Simulation summary

intermetallic LaPd3 [P63/mmc] was studied in r²SCAN, where its volume equals 18.8 A^3/atom. When LaPd3 (Pm-3m) is measured, the volume is 18.98 Å³/atom (diffraction).
Within r2SCAN+U, hafnium titanium oxide (HfTi2O5) [Cc] is found to have a volume of 11.4 A^3/atom.
Within r²SCAN, scandium silver carbide (ScAgC) [I4mm] (spin polarisation off) is found to have a calculated density of 6.23 g cm⁻³, an energy of cohesion of 5.20 eV per atom and a DOS(EF) of 0.311 per eV per atom.
Within r2SCAN+rVV10, zinc aluminum tantalum sulfide (ZnAl2TaS6) [P2/m] is found to have a volume of 18.4 A^3/atom.
Ga2GeSi2Te3 [R3m] was studied in optB86b-vdW, where its formation energy equals -0.14 eV per atom.
Within r2SCAN+rVV10, molybdenum selenide (Mo2Se5) [C2/m] is found to have a volume of 22.2 A^3/atom.
Within r2SCAN+rVV10, molybdenum cobalt zinc germanide (Mo3Co4ZnGe4) [I-42m] is found to have a volume of 14.4 A^3/atom.
zinc scandium sulfide (ZnSc2S4) [Pnma] was studied in r²SCAN, where its formation energy equals -1.82 eV per atom.
iridium copper silicide (IrCuSi2) [P-3m1] was studied in r²SCAN, where its formation energy equals -0.39 eV per atom.
hafnium iron silver arsenide (HfFe3Ag2As4) [P21/m] was studied in r2SCAN+rVV10, where its formation energy equals -0.24 eV per atom.
Within r²SCAN, titanium manganese cobalt silicide (TiMn3Co8Si4) [Pm-3m] is found to have a formation energy of -0.54 eV per atom.
Within r2SCAN+rVV10, Bi2PN [P1] is found to have a formation energy of -0.12 eV per atom.
Within r²SCAN, KMn2Cu2AsSe2 [P4mm] is found to have a bulk modulus K of 34 GPa.
aluminum vanadium oxide (AlV2O4) [I41md] was studied in HSE, where its mean AM spin splitting at the HSE06 level equals 0.095 eV.
Ta2ON2 [P-4m2] was studied in r²SCAN, where its volume equals 10.2 A^3/atom.
copper nickel molybdenum oxide (CuNiMoO5) [C2/c] was studied in HSE, where its computed min. direct gap equals 3.01 eV and its bandgap calculated with spin–orbit coupling (SOC) equals 2.72 eV.
Within GGA-PBEsol, intermetallic ScWRu2 [Fm-3m] is found to have a calculated density of 11.88 g cm⁻³, a formation energy with respect to competing phases of 101 meV atom⁻¹ and a DOS(EF) of 0.86 per eV per atom.
A (101)-oriented surface of lithium copper vanadium oxide (LiCu5V2O8) [P-42m] was studied in r2SCAN+U+rVV10, where its surface energy equals 0.79 J/m².
nickel copper carbide (Ni2CuC2) [R-3m] was studied in r²SCAN, where its formation energy equals 0.29 eV per atom.
La2SbO5 [P-1] was studied in r2SCAN+rVV10, where its formation energy equals -2.98 eV per atom.
Within r2SCAN+rVV10, beryllium bismuth phosphide (BeBiP) [Pbcm] is found to have a net magnetization of 0.00 μ_B/atom.
thulium scandium oxide (TmSc3O6) [Ia-3] was studied in r²SCAN, where its calculated density equals 5.35 g cm⁻³ and its formation energy with respect to competing phases equals 20 meV atom⁻¹.
A (110)-oriented surface of CuFe2GeC2O4F12 [C2/c] was studied in r2SCAN+rVV10 (remark: may be polar), where its surface energy equals 0.50 J/m².
Within r2SCAN+U+rVV10, cobalt hafnium tin oxide (Co2HfSnO6) [P21/c] is found to have a volume of 11.0 A^3/atom.